Computed values

Na2BeGeSe3S in P1, -1.5% biaxial strain in the (001) plane / DD-RSH-CAM / calculated VBM–CBM gap: 3.82 eV
InCl in Cmcm / SevenNet-l3i5 (machine-learned potential) / atomic volume: 30.9 Å3/atom [measured: InCl (P213): volume 29.56 Å³/atom (diffraction)]
Ga2Ag2S3Te in C2 / r2SCAN+D4 / harmonic mean of the directional hole effective masses: 0.369 m_e
CuRbSe in I4/mmm / HSE06 (remark: doubtful: it includes the strain energy of another functional's geometry) / E_f: -0.79 eV per atom
SnInMg2Sr in I4mm, strained +5.4% in shear between [110] and [001] / PET-OMAD-S (machine-learned potential) / ΔE vs. the undeformed cell: 6.669 meV atom⁻¹ / σ_shear: 1.429 GPa
Ca3AsFBr2 in P4/mmm / r2SCAN / atomic volume: 27.4 Å3/atom
AlLaLi2O4 in I-42m / LDA / atomic volume: 10.9 Å3/atom
AlHf2 in P6_3/mmc / RPA@r2SCAN / E_f: -0.26 eV per atom